Task: estimate the DFT (PBEsol) result for rhombohedral BiAlO3 (R3c).
Answer: directionally averaged hole effective mass (harmonic mean) 1.706 m0

Q: What does DFT (LDA) give for Ti6GaSb (P-6m2) (under an applied pressure of 10 GPa)?
A: The average DOS within approximately ±0.2 eV of the Fermi level is 0.962 states/eV per atom.

Task: estimate the GW (G₀W₀@PBE) result for half-Heusler ZrPtGe (using the TiPtGe cell parameters).
Answer: computed bandgap 1.67 eV

Task: estimate the DFT (LDA) result for Zr2SSe3 (P-3m1) (remark: doubtful: the gap is so narrow that the bands may be crossed or inverted).
Answer: computed lowest direct bandgap 0.830 eV

Q: What does PBE+D3(BJ) give for ordered Cd0.5Hg0.5I2 (C2/m)?
A: The average of the 3 shortest interatomic distances from the I site is 3.019 angstrom.

Task: estimate the DFT (PBEsol) result for NiCuIn2 (P2/m) (on the lattice of NiAuIn2).
Answer: average DOS within approximately ±0.4 eV of the Fermi level 0.419 states/eV per atom

Q: What does DFT (r2SCAN) give for SrSnS3 (P63mc)?
A: The directionally averaged hole effective mass (harmonic mean) is 0.696 m0.

Q: What does DFT (PBEsol) give for TiIn (Pm-3m)?
A: The average DOS within approximately ±0.2 eV of the Fermi level is 1.582 states/eV per atom, the mean Fermi speed is 2.320 10⁵ m/s and the highest spin magnetic moment among all atomic sites is 0.000 μ_B.

Q: What does revPBE give for AlBNP (Cm)?
A: The computed bandgap is 0.00 eV.

Q: What does DFT (PBEsol) give for KSrIn3P4 (P-43m)?
A: The lowest optical phonon frequency at Γ (imaginary shown as negative) is 61.52 cm-1.

Task: estimate the HSE03 result for Hf2GeSiO8 (Cmm2).
Answer: computed bandgap 4.32 eV

Task: estimate the DFT (PBEsol) result for Gd2SeP (R-3m) ((0001) plane strained biaxially by +0.5%) (remark: doubtful).
Answer: average DOS within approximately ±0.2 eV of the Fermi level 0.532 states/eV per atom

Task: estimate the DFT (PBE) result for K2TaSbO6 (Fm-3m).
Answer: formation energy per atom -2.02 eV per atom

Q: What does DFT (PBEsol) give for Pb2SnTiO6 (Pmm2)?
A: The conduction-band effective mass is 0.59 m0.

Q: What does MACE-MPA-0 (machine-learned potential) give for L21 FeCo2Si ((001) plane strained biaxially by -1%)?
A: The volume per atom is 11.0 Å³ per atom.

Task: estimate the DFT (PBEsol) result for CrNb2CN2 (Immm) ((001) plane strained biaxially by +3.6%).
Answer: average DOS within approximately ±0.2 eV of the Fermi level 0.552 states/eV per atom, spin polarisation in the vicinity of the Fermi level 18.45 %, highest spin magnetic moment among all atomic sites 1.952 μ_B, elastic strain energy 44.85 meV atom⁻¹ and direction-averaged in-plane stress σ_ip (positive for tension) 18.99 GPa

Task: estimate the DFT (PBE) result for Ga2AlN3 (P3m1) ((0001) plane strained biaxially by +3%).
Answer: volume per atom 12.0 Å³ per atom

Task: estimate the DFT (PBEsol) result for cubic diamond (C).
Answer: computed lowest direct bandgap 5.567 eV
When C (Fd-3m) is measured, the smallest direct gap is 7.3 eV (ultraviolet reflectance with Kramers-Kronig analysis).

Task: estimate the PW91 result for KLuSeTe (Pmm2).
Answer: conduction-band effective mass 0.41 m0

Task: estimate the PET-MAD-S 1.6 (machine-learned potential) result for ZrNbP (Pnma) (+2.4% biaxial strain in (001), no Poisson relaxation).
Answer: elastic strain energy 20.99 meV atom⁻¹ and direction-averaged in-plane stress σ_ip (positive for tension) 7.854 GPa

Q: What does DFT (LDA) give for Zn2As2O7 (C2/m)?
A: The conduction-band effective mass is 0.27 m0.

Q: What does DFT (PBE) give for a 2D form of InTe?
A: The lowest optical phonon frequency at Γ (imaginary shown as negative) is 25.56 cm-1.

Task: estimate the DFT (PBEsol) result for TiSn3S4Se4 (C2/m) (+3% biaxial strain in (010), no Poisson relaxation).
Answer: average DOS within approximately ±0.4 eV of the Fermi level 0.325 states/eV per atom, elastic strain energy 10.65 meV atom⁻¹ and direction-averaged in-plane stress σ_ip (positive for tension) 2.315 GPa

Q: What does DFT (LDA) give for diamond cubic Si (Fd-3m)?
A: The volume per atom is 19.9 Å³ per atom.
Experimentally, it has a volume of 20.02 Å³/atom (298 K, diffraction).

Q: What does PBEsol+D3 give for GaAl2PAs2 (P3m1) ([0001] axis strained uniaxially by +0.75%)?
A: The volume per atom is 21.9 Å³ per atom.

Task: estimate the PBE+D4 result for 4H-SiC (P63mc) (at 6 GPa).
Answer: computed lowest direct bandgap 3.531 eV
Experiment gives SiC (3C, F-43m) at ambient pressure a smallest direct gap of 6.0 eV (298 K).

Q: What does DFT (PBE) give for SrCaHf2O6 (P4/mmm)?
A: The lowest optical phonon frequency at Γ (imaginary shown as negative) is -136.7 cm-1.

Task: estimate the DFT (PBE) result for TiIrO4 (I-4m2) ([110] axis strained uniaxially by +1%).
Answer: mean lateral strain ε_lat -0.420 %

Q: What does r2SCAN+D3(BJ) give for WMo3S6Te2 (Imm2) (-1.5% biaxial strain in the (010) plane)?
A: The conduction-band effective mass is 0.60 m0.

Task: estimate the DFT (PBEsol) result for Si7Ge3Sn4 (Imm2).
Answer: formation energy per atom 0.11 eV per atom

Q: What does DFT (PBE) give for Pb3S2Se (Cmmm)?
A: The formation energy per atom is -0.54 eV per atom.

Q: What does revPBE give for α-quartz SiO2 (P3221) (-1% biaxial strain in the (0001) plane) (remark: without LO-TO splitting)?
A: The maximum zone-center phonon frequency (no LO-TO splitting) is 1100 cm-1.
In experiments on unstrained SiO2 (P3221), the highest zone-centre phonon is 1157 cm⁻¹ (1.5 K, infrared reflectivity fit).